At the LDA level, L21 Ni2CuSn (-3% biaxial strain in the (111) plane, other dimensions held) shows an electronic density of states near the Fermi level (within about 0.2 eV) of 0.467 states/eV per atom, an average Fermi velocity of 6.928 10⁵ m/s, a strain energy per atom of 34.13 meV per atom and a ⟨σ∥⟩ (tension positive) of -15.72 GPa.
According to HSE06+D3, H5NCl2 in Imm2 (+1.8% shear strain between [010] and [001]) (remark: doubtful) has a harmonic mean of the directional hole effective masses of 1.779 m_0.
At the PBEsol+SOC level, U2PtC2 in I4/mmm shows a net magnetic moment μ of 0.35 μ_B/atom.
At the r²SCAN level, Sr3Ca3Pb10 in C2 shows an average volume per atom of 32.1 Å3/atom.
At the CHGNet 0.3.0 (machine-learned potential) level, CsCl-type ScZn shows an average volume per atom of 18.7 Å3/atom. Measurements on it find a volume of 18.80 Å³/atom (diffraction).
At the PET-MAD-S 1.6 (machine-learned potential) level, Sc2Ag2Cu2InSn in P-4m2 shows a heat of formation of -0.30 eV per atom.
At the evGW0@r2SCAN level, a nanosheet of Sn2SeTe (+1% biaxial strain in its plane) shows a calculated smallest valence-to-conduction band gap at the same k-point of 1.864 eV.
According to PET-MAD-S 1.6 (machine-learned potential), stannite copper cadmium tin selenide in I-42m (+4.5% shear strain between [100] and [001]) has a strain energy per atom of 4.625 meV per atom and a shear stress σs of 1.329 GPa.